First-principles data

According to DFT (PBEsol), a (1 1 0)-oriented tetragonal W2NbSi6 surface (I4/mmm, no. 139) (4.5 Å thin film) has a calculated band gap of 0.00 eV.
At the HSE06 hybrid DFT level, the (110) surface of ZrRuNiIn (F-43m) (9.0 Å film) shows a calculated band gap of 0.00 eV.
According to BEEF-vdW, a (1 1 0)-oriented tetragonal PtMo2Ti3 surface (P4/mmm, no. 123) (8.9 Å thin film) has a calculated band gap of 0.00 eV.
According to HSE06 hybrid DFT, the (110) surface of GdCrO4 (I41/amd) (10.1 Å film) (remark: doubtful) has a calculated band gap of 0.37 eV.
In the lab, bulk Hf3N4 (I-43d) shows a band gap of 2.05 eV (soft X-ray absorption and emission spectroscopy). According to HSE06 hybrid DFT, a (0 0 1)-oriented monoclinic trihafnium tetranitride surface (C2/m, no. 12) (16.2 Å thin film) has a calculated band gap of 2.01 eV.
According to HISS, tetragonal NbTi4Ge3 (I4/mcm, no. 140) has a calculated band gap of 0.00 eV.
According to DFT (PBEsol), a (1 0 0)-oriented monoclinic Al2InSb3 surface (C2, no. 5) (13.3 Å thin film) has a calculated band gap of 0.65 eV.
According to DD-RSH-CAM, monoclinic Pb5CdS6 (C2/m, no. 12) has a calculated band gap of 1.21 eV.